Compound	Symmetry	Case	Functional	Remark	Result	experimental value
MoSeTe	P-6m2	-	HSE06@PBE	-	calculated band gap 0.98 eV	-
orthorhombic Ga3Al3P4As2	Pmm2	under uniaxial strain of +2% in the [010] direction	DFT-PBE	-	energy relative to the unstrained cell 3.085 meV/atom; uniaxial stress, positive in tension 2.322 GPa	-
rhombohedral SnGe5N8	R-3m	-	DFT (r2SCAN)	-	lattice constant a 5.903 Å; lattice constant c 14.60 Å; density 6.716 g/cm³; mean distance to the nearest neighbour 1.943 Å; shortest distance from Ge to its first shell of neighbours 1.892 Å; longest distance from Ge to its first shell of neighbours 2.036 Å	-
tetragonal RhCoAl2	P4/mmm	-	DFT-PBEsol	-	lowest optical phonon at the zone centre (negative if imaginary) 173.8 cm⁻¹	-
monoclinic HfZr5N6	C2/m	(100)-plane biaxial strain: +1%	DFT (r2SCAN)	-	calculated band gap 0.00 eV	-
α-CaF2	-	[001] axis strained by +3%, remaining dimensions unchanged	GW (G₀W₀@PBE)	-	calculated smallest direct gap 10.74 eV	unstrained CaF2 (Fm-3m): smallest direct gap = 12.1 eV (far-UV reflectance)
monoclinic Cr3CoAs4	P2/m	-	DFT-PBEsol	-	volume 14.8 Å³ per atom	-
tetragonal Cd2TeS	P-4m2	-	GW (G₀W₀@PBE)	-	calculated smallest direct gap 0.976 eV	-
cubic Os3Si	Fm-3m	-	DFT-PBE	-	volume 14.2 Å³ per atom	-
w-BN	-	-	PET-MAD-S 1.6 (machine-learned potential)	doubtful: it includes the strain energy of another functional's geometry	energy relative to the P-6m2 structure 72.22 meV/atom	-
V8Al2C3N3	P3m1	on the lattice of Ti8Al2C3N3	DFT-PBE	-	density of states within about 0.4 eV of the Fermi level 0.655 states/eV per atom	-
tetragonal AuZn2	I4/mmm	under uniaxial strain of +0.75% in the [110] direction	vdW-DF-cx	-	calculated band gap 0.00 eV	-
Cd4Mg2SeS5	P3m1	-	DFT-PBEsol	-	elastic constant C13 40.88 GPa; elastic constant C33 92.76 GPa; elastic constant C44 14.98 GPa; Poisson's ratio (Hill average) 0.365; longitudinal speed of sound in a polycrystal 4.413 km/s; transverse speed of sound in a polycrystal 2.036 km/s	-
orthorhombic CuGaAsBr	I2_12_12_1	applied [100]–[010] shear of +2.25%	hybrid DFT (HSE06)	-	calculated smallest direct gap 1.131 eV	-
monoclinic LiCaHSnO4	P2_1	-	DFT-PBEsol	-	mean distance from the Sn site to its 4 nearest neighbours 1.971 Å	-
cubic Cu3SbS4	I-43m	-	AM05	doubtful: it includes the strain energy of another functional's geometry	energy of formation 0.37 eV per atom	Cu3SbS4 (I-42m): formation enthalpy = -248 kJ/mol (powder, 298 K, EMF)